Relaxed structures from a DFT study of interstitial Cr in ZnTe (F-43m)

They can include metastable forms and reference structures, such as a clean host or a free molecule. Learned potentials proposed many of the starting structures, and made any amorphous part.

A periodic cell (CrTe27Zn27, charge +1, net moment 5 μB), relaxed in HSE06:
55
Lattice="9.1221 0 -9.1221 0 9.1221 -9.1221 9.1221 9.1221 0" pbc="T T T"
Te 10.64 10.627 -16.727
Te 13.675 13.677 -16.733
Te 16.724 16.719 -16.725
Te 10.644 7.588 -13.684
Te 7.598 10.642 -13.683
Te 13.682 10.626 -13.686
Te 10.635 13.678 -13.692
Cr 13.691 13.706 -13.688
Te 16.73 13.678 -13.675
Te 13.684 16.733 -13.682
Zn 9.129 9.128 -12.197
Zn 6.163 6.172 -12.08
Zn 12.094 12.096 -12.093
Te 10.644 4.553 -10.647
Te 7.646 7.641 -10.599
Te 13.682 7.588 -10.647
Te 4.561 10.641 -10.647
Te 10.613 10.607 -10.614
Te 16.725 10.628 -10.639
Te 7.599 13.677 -10.646
Te 13.691 13.679 -10.636
Te 10.642 16.718 -10.641
Zn 6.101 3.022 -9.112
Zn 9.124 6.047 -9.12
Zn 3.024 6.096 -9.114
Zn 0.001 9.118 -9.121
Zn 6.045 9.126 -9.117
Zn 12.198 9.127 -9.127
Zn 9.123 12.193 -9.123
Te 7.599 4.553 -7.599
Te 4.56 7.587 -7.599
Te 10.602 7.639 -7.644
Te 7.632 10.605 -7.636
Te 13.681 10.642 -7.598
Te 10.644 13.677 -7.599
Zn 12.086 6.171 -6.159
Zn 6.155 12.092 -6.154
Zn 6.101 0.017 -6.1
Zn 9.114 3.021 -6.101
Zn 3.043 3.05 -6.077
Zn 0.006 6.097 -6.098
Zn 6.079 6.077 -6.077
Zn 3.025 9.107 -6.096
Zn 9.118 9.126 -6.048
Te 4.56 4.556 -4.562
Te 7.599 7.589 -4.562
Te 10.644 10.641 -4.563
Zn 3.021 0.016 -3.021
Zn 0.008 3.02 -3.02
Zn 6.079 3.05 -3.044
Zn 3.044 6.077 -3.044
Zn 9.117 6.098 -3.024
Zn 6.098 9.11 -3.025
Zn 3.021 3.021 -0.01
Zn 6.099 6.098 -0.008

A periodic cell (CrTe27Zn27, net moment 4 μB), relaxed in HSE06:
55
Lattice="9.1221 0 -9.1221 0 9.1221 -9.1221 9.1221 9.1221 0" pbc="T T T"
Zn 12.26 12.264 -18.233
Zn 15.273 15.272 -18.235
Te 10.726 10.712 -16.71
Te 13.768 13.752 -16.699
Te 16.793 16.799 -16.719
Zn 9.183 6.162 -15.201
Te 10.712 7.67 -13.662
Zn 10.665 10.643 -13.695
Te 13.853 10.639 -13.748
Te 7.674 10.709 -13.659
Te 16.793 13.749 -13.683
Te 10.673 13.851 -13.718
Te 13.75 16.802 -13.683
Cr 12.118 12.083 -12.255
Zn 9.184 3.108 -12.162
Zn 15.189 15.201 -12.177
Zn 12.255 6.151 -12.127
Zn 6.149 12.264 -12.125
Zn 9.091 9.107 -12.002
Te 13.662 13.668 -10.721
Te 10.709 4.618 -10.638
Te 7.562 7.564 -10.611
Te 13.762 7.677 -10.626
Te 4.622 10.713 -10.639
Te 16.786 10.703 -10.641
Te 7.685 13.755 -10.62
Te 10.704 16.798 -10.638
Te 10.627 10.63 -10.521
Zn 15.192 12.226 -9.191
Zn 12.206 15.199 -9.193
Zn 9.187 0.08 -9.116
Zn 9.178 6.136 -9.113
Zn 6.128 9.187 -9.118
Zn 12.22 9.16 -9.083
Zn 9.162 12.222 -9.07
Te 7.586 4.614 -7.671
Te 4.634 7.566 -7.687
Te 10.689 7.645 -7.596
Te 7.659 10.678 -7.598
Te 13.743 10.701 -7.598
Te 10.699 13.747 -7.589
Zn 3.245 9.115 -6.154
Zn 6.152 0.078 -6.082
Zn 3.1 3.106 -6.077
Zn 9.145 3.251 -6.123
Zn 6.142 6.136 -6.082
Zn 12.236 6.18 -6.088
Zn 9.185 9.177 -6.073
Zn 6.187 12.223 -6.092
Te 4.62 4.617 -4.55
Te 7.66 7.643 -4.57
Te 10.7 10.701 -4.562
Zn 3.103 0.077 -3.04
Zn 9.177 6.179 -3.034
Zn 6.177 9.167 -3.044

A periodic cell (CrTe27Zn27, charge -1, net moment 5 μB), relaxed in HSE06:
55
Lattice="9.1221 0 -9.1221 0 9.1221 -9.1221 9.1221 9.1221 0" pbc="T T T"
Te 10.743 10.693 -16.82
Te 13.734 13.746 -16.737
Te 16.782 16.798 -16.716
Zn 9.236 12.197 -15.15
Te 13.833 10.655 -13.755
Te 10.7 7.597 -13.688
Te 16.759 13.738 -13.69
Te 10.699 13.835 -13.679
Te 13.73 16.764 -13.685
Te 7.567 10.697 -13.639
Zn 10.759 10.715 -13.639
Zn 9.159 3.102 -12.168
Zn 6.119 6.132 -12.142
Zn 9.15 9.164 -12.123
Cr 12.264 12.195 -12.133
Te 10.68 4.625 -10.654
Te 4.603 10.686 -10.654
Te 7.637 7.625 -10.624
Te 13.732 7.671 -10.649
Te 10.638 10.666 -10.551
Te 16.762 10.697 -10.645
Te 7.639 13.745 -10.637
Te 13.788 13.761 -10.6
Te 10.694 16.757 -10.64
Zn 6.149 3.131 -9.108
Zn 3.121 6.122 -9.139
Zn 9.161 6.13 -9.096
Zn 15.255 6.166 -9.118
Zn 6.135 9.178 -9.129
Zn 12.198 9.182 -9.113
Zn 9.153 12.226 -9.106
Te 7.692 4.574 -7.567
Te 4.647 7.614 -7.629
Te 10.691 7.655 -7.602
Te 7.655 10.693 -7.61
Te 13.734 10.699 -7.613
Te 10.692 13.742 -7.615
Zn 6.106 0.067 -6.069
Zn 3.09 3.104 -6.093
Zn 0.045 6.121 -6.088
Zn 6.167 6.124 -6.091
Zn 12.202 6.156 -6.088
Zn 3.143 9.15 -6.128
Zn 9.172 9.179 -6.084
Zn 6.152 12.224 -6.115
Te 4.607 4.622 -4.573
Te 7.66 7.649 -4.562
Te 10.692 10.696 -4.565
Zn 6.146 9.177 -3.062
Zn 3.081 0.043 -3.045
Zn 6.087 3.117 -3.021
Zn 3.103 6.128 -3.034
Zn 9.167 6.15 -3.047
Zn 3.112 3.122 -0.053
Zn 0.061 0.063 -0.028

A periodic cell (CrTe27Zn27, charge -2, net moment 4 μB), relaxed in HSE06:
55
Lattice="9.1221 0 -9.1221 0 9.1221 -9.1221 9.1221 9.1221 0" pbc="T T T"
Te 10.673 10.725 -16.832
Te 13.773 13.694 -16.745
Te 16.758 16.801 -16.725
Zn 9.143 6.127 -15.196
Zn 13.163 14.081 -14.133
Te 13.835 10.694 -13.79
Te 10.425 13.934 -13.783
Te 10.694 7.61 -13.697
Te 7.526 10.682 -13.674
Zn 10.718 10.868 -13.708
Te 16.726 13.743 -13.696
Te 13.66 16.74 -13.748
Cr 12.278 12.457 -12.381
Zn 9.159 3.131 -12.176
Zn 12.21 6.133 -12.15
Zn 15.213 9.192 -12.195
Zn 9.226 9.27 -12.156
Zn 6.127 6.261 -12.138
Te 4.571 10.652 -10.673
Te 16.724 10.727 -10.665
Te 10.628 16.752 -10.659
Te 10.673 4.638 -10.633
Te 7.73 7.686 -10.638
Te 13.687 7.704 -10.638
Te 10.766 10.806 -10.642
Te 7.551 13.727 -10.604
Te 13.762 13.834 -10.619
Zn 9.138 0.077 -9.173
Zn 6.163 9.185 -9.165
Zn 9.185 12.237 -9.157
Zn 6.092 3.162 -9.135
Zn 3.085 6.162 -9.132
Zn 15.193 6.18 -9.104
Zn 12.053 9.158 -9.067
Zn 9.275 6.278 -9.025
Te 7.633 4.674 -7.663
Te 7.773 10.618 -7.658
Te 4.614 7.678 -7.646
Te 13.705 10.703 -7.647
Te 10.676 13.756 -7.61
Te 10.916 7.499 -7.43
Zn 9.293 9.063 -6.156
Zn 6.252 12.151 -6.217
Zn 6.045 0.043 -6.086
Zn 3.078 3.091 -6.099
Zn 9.065 3.121 -6.108
Zn 6.134 6.172 -6.106
Zn 3.088 9.204 -6.116
Te 4.59 4.635 -4.588
Te 7.626 7.698 -4.579
Te 10.672 10.691 -4.57
Zn 12.18 9.123 -3.075
Zn 6.047 3.1 -3.042
Zn 9.011 6.141 -3.004
Zn 3.117 3.118 -0.046

A periodic cell (CrTe27Zn27, charge +4, net moment 2 μB), relaxed in HSE06:
55
Lattice="9.1221 0 -9.1221 0 9.1221 -9.1221 9.1221 9.1221 0" pbc="T T T"
Te 10.629 10.625 -16.738
Te 16.732 16.727 -16.732
Te 13.69 13.667 -16.649
Zn 12.126 9.131 -15.241
Te 10.656 7.589 -13.68
Te 7.596 10.639 -13.677
Te 13.683 10.714 -13.685
Te 10.713 13.667 -13.678
Cr 13.681 13.66 -13.688
Te 16.654 13.666 -13.691
Te 13.682 16.639 -13.685
Zn 9.121 9.127 -12.217
Zn 15.245 9.125 -12.122
Zn 6.21 6.222 -12.035
Zn 12.021 12.04 -12.017
Te 10.653 4.55 -10.652
Te 13.679 7.587 -10.657
Te 4.567 10.639 -10.65
Te 13.675 13.666 -10.716
Te 7.672 7.651 -10.572
Te 10.58 10.558 -10.582
Te 16.735 10.627 -10.631
Te 7.597 13.662 -10.649
Te 10.635 16.727 -10.636
Zn 9.121 0.004 -9.124
Zn 6.118 3.01 -9.112
Zn 9.123 6.025 -9.121
Zn 2.993 6.138 -9.098
Zn 6.024 9.127 -9.124
Zn 12.219 9.127 -9.119
Zn 9.123 12.206 -9.122
Te 10.573 7.649 -7.673
Te 7.662 10.558 -7.667
Te 7.592 4.55 -7.592
Te 4.564 7.588 -7.588
Te 13.675 10.639 -7.595
Te 10.646 13.663 -7.598
Zn 12.036 6.225 -6.207
Zn 6.231 12.04 -6.222
Zn 6.123 0.027 -6.121
Zn 9.115 3.01 -6.117
Zn 3.05 3.06 -6.072
Zn 0.025 6.138 -6.129
Zn 6.071 6.087 -6.071
Zn 9.125 9.127 -6.03
Te 4.56 4.545 -4.562
Te 7.588 7.588 -4.567
Te 10.648 10.638 -4.57
Zn 6.072 3.059 -3.051
Zn 3.051 6.086 -3.052
Zn 3.001 0.027 -3
Zn 0.013 3.009 -3.003
Zn 9.097 6.139 -2.99
Zn 3.007 3.01 -0.006
Zn 6.134 6.138 -0.025

A periodic cell (CrTe27Zn27, charge -4, net moment 4 μB), relaxed in HSE06 with forces of up to 0.11 eV/Å left:
55
Lattice="9.1221 0 -9.1221 0 9.1221 -9.1221 9.1221 9.1221 0" pbc="T T T"
Te 13.754 13.647 -16.794
Te 10.628 10.738 -16.702
Te 16.73 16.829 -16.719
Zn 12.807 14.683 -14.615
Te 10.242 14.398 -13.985
Te 13.724 10.629 -13.777
Te 16.804 13.657 -13.82
Te 10.63 7.706 -13.679
Te 13.792 17.012 -13.707
Te 7.691 10.804 -13.641
Zn 12.731 12.815 -12.921
Zn 14.592 14.544 -12.772
Zn 9.156 3.112 -12.179
Zn 12.148 6.145 -12.167
Zn 9.038 9.133 -12.081
Cr 12.002 15.001 -11.95
Zn 9.667 14.525 -11.105
Te 7.502 7.52 -10.791
Zn 11.428 12.888 -10.809
Te 16.652 10.78 -10.669
Te 10.609 4.656 -10.617
Te 13.629 7.727 -10.641
Te 4.573 10.633 -10.626
Te 10.516 10.522 -10.426
Te 7.388 13.593 -10.389
Te 10.814 16.911 -10.323
Te 13.971 14.338 -10.208
Zn 9.056 0.167 -9.168
Zn 6.053 3.216 -9.137
Zn 15.118 6.243 -9.09
Zn 9.096 6.364 -9.071
Zn 6.043 8.95 -9.129
Zn 12.106 9.12 -8.959
Zn 9.033 12.091 -8.864
Te 10.663 13.765 -7.683
Te 7.61 4.682 -7.571
Te 4.428 7.512 -7.646
Te 13.672 10.781 -7.615
Te 10.808 7.509 -7.461
Te 7.595 10.388 -7.544
Zn 3.089 9.127 -6.175
Zn 6.183 12.07 -6.197
Zn 6.168 0.25 -6.112
Zn 2.947 3.167 -6.076
Zn 0.09 6.122 -6.135
Zn 9.218 3.225 -6.043
Zn 6.137 6.375 -6.037
Zn 9.15 8.925 -5.982
Te 4.564 4.649 -4.575
Te 10.62 10.661 -4.57
Te 7.696 7.534 -4.285
Zn 6.106 9.159 -3.095
Zn 6.015 3.099 -3.031
Zn 12.088 9.152 -3.006
Zn 3.032 3.078 -0.056

A periodic cell (CrTe27Zn27, charge -1, net moment 3 μB), relaxed in HSE06:
55
Lattice="9.1221 0 -9.1221 0 9.1221 -9.1221 9.1221 9.1221 0" pbc="T T T"
Te 10.669 10.745 -16.741
Te 13.795 13.703 -16.72
Te 16.768 16.797 -16.716
Zn 9.169 6.173 -15.176
Zn 13.098 14.079 -14.151
Te 13.854 10.683 -13.785
Zn 10.632 10.867 -13.764
Te 10.382 13.928 -13.783
Te 10.719 7.714 -13.68
Te 7.619 10.679 -13.687
Te 16.758 13.754 -13.693
Te 13.662 16.733 -13.746
Cr 12.182 12.352 -12.468
Zn 9.18 3.132 -12.172
Zn 6.1 6.21 -12.156
Zn 15.245 9.187 -12.179
Zn 12.239 6.17 -12.135
Zn 9.175 9.212 -12.025
Te 4.587 10.675 -10.67
Te 16.747 10.73 -10.658
Te 13.674 13.761 -10.711
Te 10.696 4.643 -10.634
Te 7.674 7.629 -10.619
Te 13.714 7.719 -10.619
Te 10.766 10.776 -10.639
Te 7.583 13.738 -10.586
Te 10.63 16.789 -10.648
Zn 6.158 9.2 -9.161
Zn 15.145 12.246 -9.195
Zn 12.173 15.239 -9.177
Zn 9.136 0.091 -9.13
Zn 15.205 6.179 -9.097
Zn 9.201 12.239 -9.141
Zn 9.292 6.273 -9.034
Zn 12.078 9.142 -9.044
Te 7.541 4.705 -7.755
Te 4.612 7.629 -7.705
Te 7.778 10.613 -7.658
Te 13.711 10.695 -7.62
Te 10.685 13.761 -7.582
Te 10.917 7.485 -7.427
Zn 8.975 3.252 -6.194
Zn 9.307 9.066 -6.159
Zn 3.204 9.175 -6.161
Zn 6.28 12.159 -6.209
Zn 6.072 0.025 -6.081
Zn 3.087 3.093 -6.078
Zn 6.116 6.175 -6.101
Te 4.602 4.635 -4.571
Te 7.625 7.701 -4.598
Te 10.679 10.688 -4.566
Zn 3.076 0.016 -3.071
Zn 6.107 3.12 -3.03
Zn 9.004 6.185 -2.983
Zn 3.135 3.143 -0.011

A periodic cell (CrTe27Zn27, charge -1, net moment 5 μB), relaxed in DD-RSH-CAM with forces of up to 0.11 eV/Å left:
55
Lattice="9.1221 0 -9.1221 0 9.1221 -9.1221 9.1221 9.1221 0" pbc="T T T"
Te 10.744 10.694 -16.821
Te 13.734 13.748 -16.738
Te 16.783 16.801 -16.714
Zn 9.23 12.194 -15.156
Te 13.83 10.647 -13.765
Te 10.699 7.596 -13.69
Te 16.759 13.739 -13.69
Te 10.694 13.833 -13.684
Te 13.731 16.765 -13.687
Te 7.567 10.698 -13.638
Zn 10.766 10.716 -13.633
Zn 9.157 3.101 -12.168
Zn 6.121 6.134 -12.147
Zn 9.143 9.152 -12.125
Cr 12.283 12.212 -12.116
Te 10.677 4.627 -10.654
Te 4.601 10.684 -10.655
Te 7.633 7.621 -10.619
Te 13.732 7.671 -10.648
Te 10.629 10.66 -10.554
Te 16.761 10.697 -10.644
Te 7.638 13.747 -10.636
Te 13.805 13.778 -10.583
Te 10.693 16.758 -10.638
Zn 6.153 3.128 -9.104
Zn 3.117 6.124 -9.137
Zn 9.16 6.129 -9.094
Zn 15.256 6.167 -9.117
Zn 6.136 9.18 -9.129
Zn 12.198 9.182 -9.115
Zn 9.152 12.228 -9.107
Te 7.693 4.575 -7.566
Te 4.654 7.609 -7.633
Te 10.692 7.655 -7.604
Te 7.656 10.693 -7.608
Te 13.735 10.7 -7.614
Te 10.692 13.742 -7.615
Zn 6.106 0.068 -6.07
Zn 3.09 3.102 -6.093
Zn 0.044 6.119 -6.089
Zn 6.169 6.123 -6.091
Zn 12.202 6.154 -6.089
Zn 3.141 9.137 -6.138
Zn 9.174 9.178 -6.083
Zn 6.151 12.226 -6.116
Te 4.607 4.624 -4.576
Te 7.659 7.65 -4.561
Te 10.692 10.698 -4.564
Zn 6.143 9.177 -3.062
Zn 3.079 0.04 -3.047
Zn 6.085 3.12 -3.02
Zn 3.104 6.127 -3.034
Zn 9.166 6.149 -3.046
Zn 3.113 3.125 -0.055
Zn 0.059 0.062 -0.028

A periodic cell (CrTe27Zn27, charge -2, net moment 4 μB), relaxed in DD-RSH-CAM:
55
Lattice="9.1221 0 -9.1221 0 9.1221 -9.1221 9.1221 9.1221 0" pbc="T T T"
Te 10.671 10.721 -16.838
Te 13.765 13.703 -16.758
Te 16.765 16.803 -16.722
Zn 9.141 6.118 -15.193
Zn 13.183 14.085 -14.126
Te 13.814 10.699 -13.805
Te 10.445 13.933 -13.819
Te 13.648 16.753 -13.76
Te 10.688 7.608 -13.697
Te 7.53 10.683 -13.676
Zn 10.718 10.868 -13.695
Te 16.71 13.746 -13.703
Cr 12.283 12.472 -12.298
Zn 9.144 3.137 -12.182
Zn 12.211 6.129 -12.155
Zn 9.211 9.249 -12.152
Zn 15.201 9.204 -12.205
Zn 6.131 6.277 -12.15
Te 13.681 7.713 -10.651
Te 4.572 10.649 -10.674
Te 16.717 10.728 -10.67
Te 10.632 16.745 -10.664
Te 10.66 4.644 -10.64
Te 7.742 7.683 -10.623
Te 10.754 10.775 -10.623
Te 7.554 13.725 -10.61
Te 13.783 13.874 -10.589
Zn 6.166 9.189 -9.162
Zn 9.18 12.234 -9.156
Zn 6.097 3.159 -9.138
Zn 3.077 6.173 -9.113
Zn 15.194 6.193 -9.114
Zn 9.296 6.282 -9.006
Zn 12.049 9.136 -9.046
Te 7.629 4.679 -7.667
Te 7.788 10.601 -7.65
Te 13.708 10.714 -7.66
Te 4.62 7.688 -7.637
Te 10.675 13.753 -7.609
Te 10.955 7.464 -7.396
Zn 9.311 9.039 -6.154
Zn 6.245 12.147 -6.229
Zn 6.044 0.053 -6.095
Zn 3.079 3.088 -6.099
Zn 9.052 3.116 -6.134
Zn 6.137 6.173 -6.103
Zn 3.078 9.189 -6.126
Te 4.594 4.636 -4.595
Te 7.621 7.703 -4.575
Te 10.659 10.704 -4.57
Zn 12.172 9.131 -3.08
Zn 6.048 3.099 -3.045
Zn 9.025 6.129 -3.018
Zn 0.013 0.074 -0.061
Zn 3.111 3.122 -0.058

A periodic cell (CrTe27Zn27, charge +4, net moment 2 μB), relaxed in DD-RSH-CAM:
55
Lattice="9.1221 0 -9.1221 0 9.1221 -9.1221 9.1221 9.1221 0" pbc="T T T"
Te 13.679 13.678 -16.756
Te 10.633 10.633 -16.742
Te 16.73 16.711 -16.735
Zn 9.127 6.111 -15.217
Zn 12.156 9.169 -15.205
Zn 9.125 12.143 -15.212
Zn 15.218 18.221 -15.217
Te 10.659 7.598 -13.698
Te 7.583 10.625 -13.692
Te 13.685 10.755 -13.682
Te 10.667 13.676 -13.687
Cr 13.681 13.673 -13.687
Te 16.701 13.675 -13.677
Te 13.681 16.604 -13.685
Zn 12.168 6.092 -12.16
Zn 9.126 9.128 -12.21
Zn 15.217 9.165 -12.156
Zn 12.145 18.222 -12.152
Zn 6.209 6.173 -12.004
Zn 12.028 12.1 -11.992
Te 10.642 4.546 -10.662
Te 13.694 7.606 -10.669
Te 4.558 10.62 -10.674
Te 7.609 13.675 -10.653
Te 7.67 7.655 -10.575
Te 10.588 10.566 -10.588
Te 16.732 10.633 -10.626
Te 13.689 13.678 -10.61
Te 10.635 16.712 -10.632
Zn 6.099 3.014 -9.096
Zn 9.125 6.023 -9.119
Zn 3.017 6.114 -9.094
Zn 6.032 9.127 -9.117
Zn 12.215 9.125 -9.124
Zn 9.123 12.203 -9.124
Te 10.573 7.654 -7.672
Te 7.656 10.566 -7.659
Te 7.599 4.546 -7.587
Te 4.548 7.604 -7.579
Te 13.681 10.619 -7.574
Te 10.633 13.673 -7.593
Zn 12.034 6.174 -6.242
Zn 6.223 12.1 -6.249
Zn 3.035 3.054 -6.084
Zn 6.085 6.092 -6.076
Zn 9.121 9.126 -6.032
Te 4.558 4.55 -4.567
Te 7.583 7.6 -4.551
Te 10.658 10.624 -4.558
Zn 6.089 3.058 -3.035
Zn 9.117 6.113 -3.029
Zn 9.125 12.139 -3.03
Zn 0 -0.001 0
Zn 3.026 3.018 -0.021
Zn 6.106 6.115 -0.029

A periodic cell (CrTe27Zn27, charge -1, net moment 3 μB), relaxed in DD-RSH-CAM:
55
Lattice="9.1221 0 -9.1221 0 9.1221 -9.1221 9.1221 9.1221 0" pbc="T T T"
Te 10.672 10.746 -16.74
Te 13.788 13.707 -16.738
Te 16.778 16.798 -16.716
Zn 9.174 6.171 -15.169
Zn 13.108 14.098 -14.157
Te 13.839 10.691 -13.807
Te 10.402 13.924 -13.824
Te 13.653 16.754 -13.755
Te 10.716 7.718 -13.675
Te 7.626 10.685 -13.683
Zn 10.633 10.864 -13.748
Te 16.748 13.759 -13.701
Cr 12.178 12.346 -12.374
Zn 9.167 3.139 -12.177
Zn 6.1 6.222 -12.17
Zn 15.237 9.203 -12.188
Zn 12.236 6.166 -12.141
Zn 9.153 9.187 -12.016
Te 4.589 10.673 -10.674
Te 16.747 10.732 -10.66
Te 13.681 13.79 -10.692
Te 10.684 4.649 -10.642
Te 7.675 7.617 -10.603
Te 13.712 7.727 -10.634
Te 10.743 10.739 -10.607
Te 7.591 13.739 -10.595
Te 10.636 16.786 -10.649
Zn 3.043 6.123 -9.162
Zn 6.16 9.205 -9.158
Zn 15.144 12.24 -9.204
Zn 9.14 0.093 -9.133
Zn 15.209 6.192 -9.109
Zn 9.194 12.239 -9.133
Zn 9.313 6.276 -9.014
Zn 12.079 9.118 -9.022
Te 7.53 4.712 -7.77
Te 4.617 7.633 -7.704
Te 7.792 10.593 -7.649
Te 13.713 10.706 -7.625
Te 10.682 13.759 -7.576
Te 10.954 7.45 -7.392
Zn 8.956 3.25 -6.225
Zn 9.323 9.041 -6.156
Zn 3.203 9.158 -6.173
Zn 6.279 12.16 -6.221
Zn 6.08 0.039 -6.088
Zn 3.088 3.092 -6.076
Zn 6.117 6.175 -6.099
Te 4.607 4.638 -4.575
Te 7.619 7.704 -4.596
Te 10.665 10.7 -4.569
Zn 3.066 0.026 -3.074
Zn 6.107 3.119 -3.035
Zn 9.025 6.178 -2.998
Zn 3.125 3.139 -0.026
